{"formula": "rock-salt barium telluride", "sg": "Fm-3m", "xc": "DFT-PBEsol", "length of lattice vector a [Å]": 6.949, "theoretical density [g/cm^3]": 5.244, "average nearest-neighbour interatomic distance [Å]": 3.475, "shortest interatomic distance d_min [Å]": 3.475, "experiment": "a = 6.99 Å (powder, X-ray diffraction), density = 5.13 g/cm³ (298 K)"}
{"formula": "orthorhombic bismuth selenide", "xc": "DFT-PBE", "length of lattice vector a [Å]": 12.56, "unit-cell edge length b [Å]": 4.157, "lattice parameter c [Å]": 11.60, "theoretical density [g/cm^3]": 7.181, "average nearest-neighbour interatomic distance [Å]": 2.795, "shortest interatomic distance d_min [Å]": 2.739, "experiment": "a = 11.83, b = 4.09, c = 11.62 Å (diffraction, on the paper's own axes); Bi2Se3 (R-3m): density = 7500 kg/m³, or 7.5 g/cm³"}
{"formula": "γ-CuTi-type TiAg", "case": "substitutional hafnium on the titanium site, 6.25% Hf", "xc": "DFT-PBEsol", "length of lattice vector a [Å]": 2.886, "lattice parameter c [Å]": 8.035, "⟨d⟩ from the doped site to its 12 NNs [Å]": 2.888, "relative change in volume per atom [%]": 0.939}
{"formula": "beta-gallium(II) sulfide", "sg": "P63/mmc", "case": "substitutional arsenic on the sulfur site, 1 in 16", "xc": "r²SCAN+D3(BJ)", "length of lattice vector a [Å]": 3.609, "lattice parameter c [Å]": 15.31, "⟨d⟩ from the doped site to its 3 NNs [Å]": 2.364, "relative change in volume per atom [%]": 0.435}